DFT results

When Ag2CuAl3 intermetallic [Cmmm, orthorhombic] (fixed Ru2CuAl3 cell) is calculated with HSE06, the calculated bandgap energy is 0.0 eV. Experimentally, FeAl (Pm-3m) at ambient pressure has a band gap of 0 eV (metallic, no gap). When FeAl (iron monoaluminide) [Imma, orthorhombic] (under 2 GPa pressure) is calculated with HSE06 (remark: doubtful: it relaxed to a cell whose proportions differ from the given one's by over 8%), the calculated bandgap energy is 0.0 eV. When BaAlAgGe2 (barium aluminum silver germanide) [I-4m2, tetragonal] is calculated with BEEF-vdW, the calculated bandgap energy is 0.0 eV. Measurements on FeP4 (monoclinic, P21/c) find a band gap of 0.32 eV (300 K, thermal gap, twice the resistivity activation energy, resistivity vs temperature). We ran HSE06 on high-pressure orthorhombic iron tetraphosphide and found that its calculated bandgap energy is 1.9 eV. When In3AlGa2P6 (indium aluminum gallium phosphide) [C2/m, monoclinic] is calculated with HSE06, the calculated bandgap energy is 0.0 eV. When ordered Cd0.5Zn0.5PbAs2 [I-4, tetragonal] (fixed MgZnPb2As4 cell) is calculated with HSE06, the calculated bandgap energy is 0.0 eV. We ran HSE03+SOC on SnSTe [P63mc, hexagonal] (uniaxial [1-100] strain of +1%) and found that its calculated bandgap energy is 0.0 eV. Experiment gives TaIrSn (F-43m) an optical gap of 2.4 eV (diffuse reflectance). When TaIrSn [F-43m] is calculated with mTASK, the calculated bandgap energy is 1.4 eV. When Cd2AlPO2 [Cmc21, orthorhombic] is calculated with DD-r²SCANH, the calculated bandgap energy is 1.9 eV. When TiWRu4Al2 intermetallic [P4/mmm, tetragonal] is calculated with r²SCAN, the calculated bandgap energy is 0.0 eV. When Sn2PtSe6 (tin platinum selenide) [P-31m, trigonal] (under biaxial strain of +1.5% in the (0001) plane) is calculated with HSE06, the calculated bandgap energy is 1.3 eV. When W2MoC2Si [Amm2, orthorhombic] is calculated with HSEsol+SOC, the calculated bandgap energy is 0.0 eV. We ran HSE06 on BaPtSn3 intermetallic [I4mm, tetragonal] (fixed BaPtGe3 cell) and found that its calculated bandgap energy is 0.0 eV. We ran HSE06 on LuGaO3 (lutetium gallium oxide) [R32, rhombohedral] and found that its calculated bandgap energy is 4.9 eV. When KNa4CuO2Se [P4/mmm, tetragonal] is calculated with HSE06, the calculated bandgap energy is 2.8 eV. When Li2MgSnSe2Te2 [C2] is calculated with HSE06, the calculated bandgap energy is 2.1 eV. When SnPtS4 (tin platinum sulfide) [P-3m1, trigonal] (uniaxial [1-100] strain of +4.5%) is calculated with HSE06+D3(BJ), the calculated bandgap energy is 1.2 eV. When YCo2Ge2 (yttrium cobalt germanide) [Fmmm, orthorhombic] is calculated with HISS, the calculated bandgap energy is 0.0 eV. When ZrSnO4 (zirconium tin oxide) [I41md, tetragonal] is calculated with M06-SX, the calculated bandgap energy is 4.7 eV. When ScSi2 (scandium disilicide) [I41/amd, tetragonal] (fixed YSi2 cell) is calculated with LDA, the calculated bandgap energy is 0.0 eV. Measurements on unstrained RuAl (Pm-3m) find a band gap of 0 eV (metallic, no gap). We ran HSE06 on B2 RuAl [Pm-3m] (-1.2% uniaxial strain along [001]) and found that its calculated bandgap energy is 0.0 eV. When ordered Hf0.2Ti0.8S0.8Se1.2 [P3m1, trigonal] (uniaxial [1-100] strain of -3.6%) is calculated with HISS+SOC, the calculated bandgap energy is 0.0 eV. When MgCaO2 (magnesium calcium oxide) [R-3m, rhombohedral] (under biaxial strain of -1.6% in the (0001) plane) is calculated with r²SCANh, the calculated bandgap energy is 5.9 eV. We ran PBE0 on ordered AlP0.4As0.4Sb0.2 [R3m, rhombohedral] (under 3 GPa pressure) and found that its calculated bandgap energy is 1.4 eV.